Simulation summary

Compound & Space group & System & Functional & Remark & Result & lab value \\
\hline
Y₂O & P6₃mc, no. 186 & - & MS-PBEl & - & N(E) within ~0.2 eV of E_F 0.852 states/eV per atom & - \\
Ti₅MoCo₄ & P4/mmm, no. 123 & +1.5% equibiaxial strain in (110), other strain components zero & HSE & - & N(E) within ~0.2 eV of E_F 0.675 states/eV per atom; strain energy 7.828 meV per atom; average in-plane stress (σ_xx + σ_yy)/2 (tensile > 0) 5.971 GPa & - \\
PdSi₂ & I4/mcm, no. 140 & fixed CoSi₂ cell & HSEsol & - & N(E) within ~0.2 eV of E_F 0.168 states/eV per atom & - \\
Ga3AlP2Bi2 & R3m & - & r2SCAN+SOC & - & N(E) within ~0.2 eV of E_F 0.076 states/eV per atom & - \\
WRu3 & Pmmn & - & DFT-LDA & - & N(E) within ~0.2 eV of E_F 0.985 states/eV per atom & - \\
Hf4CoP & I422 & - & HISS & - & N(E) within ~0.2 eV of E_F 0.402 states/eV per atom & - \\
FeB-type HfSi & Pnma & - & WC & - & N(E) within ~0.2 eV of E_F 0.229 states/eV per atom & - \\
TaIrRhZn & I-4m2 & +1.5% uniaxial strain along [001] & LAK & - & N(E) within ~0.2 eV of E_F 0.281 states/eV per atom; Fermi-surface average of v_F 7.420 10⁵ m/s; strain energy 1.966 meV per atom; uniaxial stress (tension positive) 2.643 GPa & - \\
BaAl₂As₂ & R3̄m, no. 166 & fixed BaGa₂As₂ cell & GGA-PBEsol & - & N(E) within ~0.2 eV of E_F 0.106 states/eV per atom & - \\
BaIrSnO₆ & P312, no. 149 & fixed BaIrGeO₆ cell & mBEEF & - & N(E) within ~0.2 eV of E_F 0.181 states/eV per atom; spin polarization around the Fermi energy 83.66 %; largest on-site spin moment 1.498 Bohr magnetons & - \\
AuNi2In & I-4m2 & - & optB88-vdW & - & N(E) within ~0.2 eV of E_F 0.612 states/eV per atom; Fermi-surface average of v_F 4.623 10⁵ m/s & - \\
Ca₂PdNiZn & Imm2, no. 44 & P = 10 GPa & r²SCAN & - & N(E) within ~0.2 eV of E_F 0.431 states/eV per atom & - \\
ordered Ga₀.₂₅In₀.₇₅As & P2/m, no. 10 & P = 3 GPa & HSEsol & - & N(E) within ~0.2 eV of E_F 0.267 states/eV per atom & - \\
L12 FePt₃ & Pm3̄m, no. 221 & +1.6% equibiaxial strain in (001), other strain components zero & r2SCAN+rVV10 & not the ground state & N(E) within ~0.2 eV of E_F 0.750 states/eV per atom; Fermi-surface average of v_F 4.133 10⁵ m/s; spin polarization around the Fermi energy -25.76 %; largest on-site spin moment 3.547 Bohr magnetons & FePt3 (Pm-3m): ordered moment 3.3 μB (for Fe, in the phase with alternating ferromagnetic (110) sheets, on a bulk sample) \\
Ta8Au & I4/mmm & - & HSE & - & N(E) within ~0.2 eV of E_F 0.566 states/eV per atom & - \\
MgRh2Al & Fm-3m & - & DFT-LDA & - & N(E) within ~0.2 eV of E_F 0.278 states/eV per atom; Fermi-surface average of v_F 8.363 10⁵ m/s & - \\
MgScCu2 & Fm-3m & - & r²SCAN & - & N(E) within ~0.2 eV of E_F 0.624 states/eV per atom; Fermi-surface average of v_F 5.386 10⁵ m/s; G_H 41.93 GPa; aggregate Young's modulus Y (VRH) 108.5 GPa; elastic modulus C11 124.5 GPa; elastic modulus C12 69.82 GPa & - \\
CsBC & P6̄m2, no. 187 & - & MN15-L & - & N(E) within ~0.2 eV of E_F 0.062 states/eV per atom & - \\
Sr₂BaAl & P4mm, no. 99 & - & HISS & - & N(E) within ~0.2 eV of E_F 0.597 states/eV per atom; Fermi-surface average of v_F 3.572 10⁵ m/s; G_H 11.50 GPa; aggregate Young's modulus Y (VRH) 27.70 GPa; elastic modulus C11 32.92 GPa; elastic modulus C12 5.96 GPa & - \\
La₂Ag₄ZnIn₃ & Amm2, no. 38 & under +6.75% shear between [100] and [010] & r2SCAN+SOC & - & N(E) within ~0.2 eV of E_F 0.610 states/eV per atom; strain energy 10.34 meV per atom; stress in shear 1.874 GPa & - \\
Au₂Ni₄In₂BC & I4/mmm, no. 139 & - & r²SCAN & - & N(E) within ~0.2 eV of E_F 0.388 states/eV per atom & - \\
Mo & Im3̄m, no. 229 & - & HSE12s & - & N(E) within ~0.2 eV of E_F 0.449 states/eV per atom; Fermi-surface average of v_F 9.482 10⁵ m/s & - \\
LuTiAl₆ & P6̄m2, no. 187 & - & r²SCAN & - & N(E) within ~0.2 eV of E_F 0.477 states/eV per atom & - \\
Au₃Ag & I4/mmm, no. 139 & - & r2SCAN+D3(BJ) & - & N(E) within ~0.2 eV of E_F 0.258 states/eV per atom; Fermi-surface average of v_F 12.94 10⁵ m/s; isotropically averaged Drude plasma energy 8.395 eV; in-plane Drude plasma frequency 8.286 eV; intraband plasma energy for polarisation parallel to the c axis 8.608 eV; mean ρ_0 × λ over crystal directions 9.536 10⁻¹⁶ Ω m² & - \\
Nb₃Ti₂Mo₄ & P3̄m1, no. 164 & - & HSE12 & doubtful & N(E) within ~0.2 eV of E_F 0.769 states/eV per atom & - \\
SnPb₃CGe₃ & P3m1, no. 156 & - & HISS+SOC & - & N(E) within ~0.2 eV of E_F 0.097 states/eV per atom & - \\
LaZnAs & P3m1, no. 156 & fixed LaAuAs cell & vdW-DF-C09 & - & N(E) within ~0.2 eV of E_F 0.276 states/eV per atom; Fermi-surface average of v_F 3.017 10⁵ m/s & - \\
Sc₃RuGa₂Al₃ & P6̄2m, no. 189 & - & HSE12s+SOC & - & N(E) within ~0.2 eV of E_F 0.383 states/eV per atom & - \\
AgInSe2 & R-3m & - & DFT-LDA & - & N(E) within ~0.2 eV of E_F 0.362 states/eV per atom; Fermi-surface average of v_F 4.238 10⁵ m/s & - \\
YHfAs & P4/nmm & - & optB86b-vdW & - & N(E) within ~0.2 eV of E_F 0.786 states/eV per atom & - \\
La2SbTe & P4/mmm & - & r²SCAN & - & N(E) within ~0.2 eV of E_F 0.435 states/eV per atom; Fermi-surface average of v_F 6.277 10⁵ m/s; isotropically averaged Drude plasma energy 3.738 eV; in-plane Drude plasma frequency 3.716 eV; intraband plasma energy for polarisation parallel to the c axis 3.781 eV; mean ρ_0 × λ over crystal directions 23.36 10⁻¹⁶ Ω m² & - \\
HfAl₇ & Fm3̄m, no. 225 & fixed HfGa₇ cell & DFT-LDA & - & N(E) within ~0.2 eV of E_F 0.541 states/eV per atom & - \\